First-principles data

Calculations on VTiP2 (space group Imm2, No. 44) with PBEsol (remark: doubtful: the smearing may have much effect on the result) yield a net magnetic moment μ of 0.00 μB per atom.

Calculations on La2TiFeO6 (space group Fm-3m) with PBEsol yield a net magnetic moment μ of 0.40 μB per atom.

With PBE+U, we obtain for VCu2OF4 (space group Cmcm, No. 63) a net magnetic moment μ of 0.12 μB per atom.

With PBE, we obtain for Pd9PtFeMn (space group P3m1, No. 156) (at the lattice parameters of MnFePtNi9) a net magnetic moment μ of 0.71 μB per atom.

In experiments on Mn2Y2O7 (Fd-3m), the saturation moment per atom is 0.4818 μB (powder, 5 K, magnetization versus field). With r2SCAN, we obtain for pyrochlore Mn2Y2O7 a net magnetic moment μ of 0.55 μB per atom.

With LDA, we obtain for VC (space group P-6m2, No. 187) ((0001) plane strained biaxially by -2%) a net magnetic moment μ of 0.00 μB per atom.

Experiment gives SrRuO3 (orthorhombic distorted perovskite (GdFeO3 type), Pnma) a saturation moment per atom of 0.28 μB (high-field magnetization). Calculations on SrRuO3 (space group I4/mcm) with PBEsol yield a net magnetic moment μ of 0.35 μB per atom.

With PBEsol, we obtain for CoFe3B4 (space group C222, No. 21) a net magnetic moment μ of 0.51 μB per atom.